A (0001)-cut slab of Mg$_{2}$CuAl (about 13 Å thick (on the ordered crystal's own axes), with Ca for the outermost Mg) was studied in PBEsol, where its work function φ equals 2.7 eV. A neutral Va$_{Hf}$ center in a sheet of HfVS$_{2}$Se$_{2}$ (36-atom cell) was studied in r²SCAN (remark: doubtful), where its work function φ equals 6.0 eV. The (10-10) surface of Ba3FeSb2O6 (space group P-3m1) (5.0 Å film) was studied in vdW-DF (remark: not the ground state), where its work function φ equals 3.1 eV. The (11$\bar{2}$0) face of trigonal Sc$_{3}$GeS$_{2}$ (space group P$\bar{3}$m1, No. 164) (3.7 Å film) was studied in HSE06, where its work function φ equals 3.5 eV. A (0001)-cut slab of NbCo$_{3}$ (about 14 Å thick) was studied in r²SCAN (remark: doubtful), where its work function φ equals 4.9 eV. The (110) surface of VPd2Zn (space group P4/mmm) (3.9 Å film) was studied in HSE03, where its work function φ equals 4.5 eV. The (100) face of tetragonal BaMgAg$_{2}$In (space group I$\bar{4}$m2, No. 119) (4.5 Å film) was studied in GAM, where its work function φ equals 2.8 eV. Within r2SCAN+SOC, an I$_{Te}$ center (next to 3 Cu and 2 Ti) in a sheet of Cu$_{2}$TiTe$_{3}$ (16.7% I) (remark: doubtful) is found to have a work function φ of 4.0 eV. Within HSE06, the (11$\bar{2}$0) face of hexagonal MnNiSn (space group P6$_{3}$/mmc, No. 194) (4.3 Å film) is found to have a work function φ of 4.4 eV. The (110) face of tetragonal V$_{8}$Ir (space group I4/mmm, No. 139) (6.3 Å film) was studied in r²SCAN, where its work function φ equals 4.8 eV. Within HSE12, the (010) surface of PdSe2 (space group Pa-3) (15.0 Å film) is found to have a work function φ of 4.9 eV. When PdSe2 (puckered pentagonal layered, Pbca) is measured, the work function is 4.88 eV (film, 20 layers, Kelvin probe force microscopy). The (11$\bar{2}$0) face of rhombohedral Co$_{2}$Pt$_{2}$Ni$_{3}$ (space group R$\bar{3}$m, No. 166) (3.9 Å film) was studied in PBEsol, where its work function φ equals 5.0 eV. The (100) face of tetragonal HfZrSn (space group P4/nmm, No. 129) (10.2 Å film) was studied in r²SCAN, where its work function φ equals 4.0 eV. The (111) face of AuCu3-type Pu$_{3}$Ga (10.3 Å film) was studied in LDA (remark: not the ground state), where its work function φ equals 3.6 eV. Within PBEsol, a (11$\bar{2}$0)-cut slab of FePt$_{2}$Au (about 8 Å thick) is found to have a work function φ of 5.0 eV. Within r2SCAN+D4, the (100) face of tetragonal CaAl$_{4}$ (space group I4/mmm, No. 139) (4.3 Å film) is found to have a work function φ of 4.0 eV.